compound  symmetry  system  functional  remark  formation energy [eV per atom]  lab value
alpha-Mg3Bi2  P-3m1  -  r²SCANh  -  -0.4  formation enthalpy = -36.5 kcal/mol
Nd3Ni13B2  P6/mmm  -  AM05  -  -0.4  -
BaTe$_4$O$_9$  C2/c  -  BLYP  -  -1.3  -
Ti2Ga  P63/mmc  -  MS2  -  -0.5  formation enthalpy = -117 kJ/mol (powder, 298 K, direct synthesis calorimetry)
sodium metaborate (NaBO$_2$)  R-3c  using the r²SCAN-relaxed structure  RPA  -  -2.5  formation enthalpy = -977 kJ/mol, or -2.531 eV/atom (298 K)
lithiophilite (lithium manganese phosphate)  -  -  r²SCAN+D3  D3 may have made this false  -2.5  -
Li2In2SiS6  Cc  -  rVV10  -  -0.9  -
MnP-type nickel monosilicide  -  -  BEEF-vdW  -  -0.4  formation enthalpy = -86.3 kJ/mol
layered lithium cobalt oxide  -  -  PBE+D3  -  -1.6  formation enthalpy = -679.6 kJ/mol, or -1.761 eV/atom (powder, 300 K)
Cs$_2$Cd$_3$Te$_4$ (cesium cadmium telluride)  Ibam  -  vdW-DF3-opt2  -  -0.7  -
La2ZrS5  Pnma  -  DFT (PBEsol)  -  -2.1  -
pyrite-type manganese diselenide  Pa-3  -  r²SCAN+D3  D3 may have made this false  -0.7  formation enthalpy = -180.5 kJ/mol (298 K)
K2EuSiSe5  P21/c  -  vdW-DF-cx  -  -1.1  -
orthorhombic PdSe2  Pbca  -  r2SCAN meta-GGA  -  -0.3  -
calcium fluoride (CaF$_2$)  Fm-3m  -  r²SCAN-L  -  -4.1  formation enthalpy = -1214 kJ/mol (fluorspar)
Bi$_7$O$_5$F$_{11}$  C2  -  SCAN  -  -2.1  -
orthorhombic perovskite scandium aluminate  -  -  vdW-DF2  -  -3.6  -
chalcopyrite copper gallium sulfide  I-42d  -  B3LYP  -  -0.8  -
orthorhombic silicon disulfide  Ibam  -  r²SCAN+D3  -  -0.8  formation enthalpy = -250.6 kJ/mol, or -0.8658 eV/atom (298 K)
Na2Mg(CO3)2  R-3  -  r2SCAN meta-GGA  -  -2.0  -
BGO (bismuth germanate)  -  -  vdW-DF-cx  -  -1.5  -
potassium hexaboride (KB$_6$)  Pm-3m  -  vdW-DF2  -  -0.2  -
orthoferrite SmFeO3  Pnma  -  r²SCAN+D3  -  -2.8  formation enthalpy = -1367 kJ/mol (compiled experimental thermochemistry)
CsDyCdSe3  Cmcm  -  PBE0  -  -1.6  -